InTaO₄ (space group Cmcm, #63) by DFT (PBE) => ΔEf -2.21 eV atom⁻¹
enargite-type Cu₃PS₄ by r2SCAN meta-GGA => density 4.24 g/cc, signed distance to the hull of all other phases (positive above) -65 meV per atom, atomisation energy per atom 3.73 eV atom⁻¹
B₂O₃-II by HSE06 hybrid DFT => calculated Eg 10.63 eV [expt.: B2O3 (amorphous): optical gap 7.2 eV (UV absorption edge)]
Ni₃O₄ (space group C2/m, #12) by r2SCAN meta-GGA => ΔEf -0.96 eV atom⁻¹
Rb5Co2F12 (space group P-1) by r2SCAN+U (remark: the magnetic order is undecided) => largest site-resolved magnetic moment 3.14 μB, magnetization 0.17 T, energy gain of the FM state over the most stable alternative spin configuration 0.0 meV per magnetic atom
LiSmS₂ (space group R3̄m, #166) by HSE06 hybrid DFT (remark: 4f levels left out) => calculated smallest valence-to-conduction band separation at the same k-point 3.09 eV
Ta₃Co (space group Pm3̄n, #223) by DFT (PBE) => calculated Eg 0.00 eV
KRh₂As₂ (space group I4/mmm, #139) by r2SCAN+rVV10 => calculated Eg 0.00 eV
KAuCl₃ (space group I4/mmm, #139) by HSEsol => calculated Eg 1.22 eV
SeO₂ (space group Pm, #6) by r2SCAN+rVV10 => ΔEf -0.71 eV atom⁻¹ [expt.: SeO2 (P42/mbc): formation enthalpy -230 kJ/mol (298 K)]
FrMo₃O₈ (space group P3̄m1, #164) by r2SCAN meta-GGA => total magnetic moment per atom 0.00 Bohr magnetons per atom
WICl₂ (space group Amm2, #38) by HSE06+D3 => V/N 27.6 Å^3/atom
Na₃CrO₄ (space group I4̄2m, #121) by r2SCAN meta-GGA => largest site-resolved magnetic moment 0.76 μB, magnetization 0.10 T, energy gain of the FM state over the most stable alternative spin configuration 0.0 meV per magnetic atom
As2O3 (space group Fdd2) by r2SCAN+rVV10 => calculated Eg 3.87 eV [expt.: As2O3 (phase not stated): band gap 4.0 eV (approximate value)]
Mn₂Cr₂VSe₆ (space group R3̄, #148) by r2SCAN meta-GGA => V/N 19.9 Å^3/atom
ZrMnGa₅ (space group P4/mmm, #123) by r2SCAN meta-GGA => total magnetic moment per atom 0.00 Bohr magnetons per atom
Sr₈Fe₃N₈ (space group C2/m, #12) by DFT (PBE) => V/N 19.0 Å^3/atom [expt.: volume 18.96 Å³/atom (295 K, diffraction)]
TlYCo₂O₆ (space group Pmc2₁, #26) by r2SCAN+U => density 8.18 g/cc
Na2TiO3 (space group Cc) by HSE06 hybrid DFT => total magnetic moment per atom 0.00 Bohr magnetons per atom
KMn₂CuP₂ (space group I4/mmm, #139) by r2SCAN meta-GGA => density 3.68 g/cc, atomisation energy per atom 3.51 eV atom⁻¹
RbLi₂As (space group Pmmn, #59) by r2SCAN meta-GGA => total magnetic moment per atom 0.00 Bohr magnetons per atom
Na₄TeO₅ (space group P1̄, #2) by DFT (PBE) => density 3.88 g/cc, signed distance to the hull of all other phases (positive above) -66 meV per atom, atomisation energy per atom 3.75 eV atom⁻¹
YPd₂Ge (space group Pnma, #62) by DFT (PBE) => density 8.37 g/cc, signed distance to the hull of all other phases (positive above) -29 meV per atom, atomisation energy per atom 4.75 eV atom⁻¹, density of states at the Fermi level 0.38 per eV per atom
KLu2AuO4 (space group P-3m1) by r2SCAN+rVV10, quasi-harmonic to first order => mean linear thermal expansion coefficient at room temperature from r2SCAN 8.0 ppm/°C, mean αL (r²SCAN, 300–1000 K) 9.1 ppm/°C, r2SCAN Grüneisen parameter γ at room temperature 1.15
Sr₃CrO₅ (space group P4/mmm, #123) by r2SCAN+U => V/N 14.1 Å^3/atom
MnCuGe (space group R3m) by r2SCAN meta-GGA => total magnetic moment per atom 1.34 Bohr magnetons per atom
ScMn₂Fe₄Ga₂Ge₂Si₂ (space group Immm, #71) by r2SCAN meta-GGA => ΔEf -0.33 eV atom⁻¹
LiFeAsO₄ (space group Pc, #7) by r2SCAN+U => V/N 13.4 Å^3/atom
RbBrF6 (space group Fm-3m) by PBE0 => calculated Eg 6.22 eV
NiRuAs (space group P4/nmm) by DFT (PBE) => V/N 13.4 Å^3/atom
Ce2Al3Sn3 (space group Pmmm) by r2SCAN meta-GGA => ΔEf -0.44 eV atom⁻¹
Li₂NpSe₃ (space group Cmmm, #65) by r2SCAN meta-GGA => calculated smallest valence-to-conduction band separation at the same k-point 0.73 eV